We ran PBE+D3 on the (111) surface plane of Mg3P2 in Pn-3m, no. 224 (d_slab = 3.5 Å) and found that its E_vac − E_VBM is 3.95 eV.

We ran DFT (PBEsol) on the (11-20) surface of Hg5Se2Te3 in R3m (6.8 Å film) and found that its E_vac − E_VBM is 5.04 eV.

When a (001) slab of KI (roughly 10 Å in thickness, outermost K sites occupied by Rb) is calculated with PBE+D3(BJ), the E_vac − E_VBM is 5.39 eV.

When a sheet of Sb2Se3 in Pnma (1 layer) is calculated with PBE0@PBE, the E_vac − E_VBM is 5.80 eV. Measurements on Sb2Se3 (orthorhombic, Pbnm setting, Pnma) find an ionisation energy of 5.13 eV ((100) face, XPS valence band edge and secondary electron cut-off).